Simulation summary

Compound, Symmetry, Case, Functional, Remark, Volume [Å³/atom], expt.
HfPt6Si4, P-6m2, -, HSE06, -, 15, -
Ba3LaO4, #12, -, r2SCAN, -, 20, -
Co2SbAsS2, P21, +3% uniaxial strain along [001], MS1, -, 16, -
Ti4GaGeN2, #187, -, SOGGA11, -, 13, -
PdGe, P213, at 15 GPa, HSE12s, -, 14, PdGe (Pnma) at ambient pressure: volume = 15.75 Å³/atom (diffraction)
FrPtCl6, #166, -, r2SCAN, -, 31, -
MnCoNi4, Pmm2, -, LDA, doubtful, 10, -
pyrite-type SiN2, -, uniaxial [111] strain of +2%, N12, -, 7, -
Y3Pt2Zn, #123, -, r2SCAN, -, 22, -
Sc2AlIn3Se6, #8, -, HSE06, "doubtful: the cells may differ in a second way, such as a distortion that only some of them made, so their differences needn't come from the stated change", 26, -
LiAgCaPbBr6, #146, -, MACE-MPA-0 (machine-learned potential), -, 31, -
BaRhAl2, #166, -, r²SCAN-L, -, 25, -
Sn4CGe3, #115, -, rev-vdW-DF2, -, 27, -
Co2PdSn4, #166, -, HSE06, -, 19, -
In2NbVO8, #3, -, LDA, -, 11, -
YRuIr, #74, "biaxial ε∥ = -3%, (001) plane", PBEsol, -, 17, -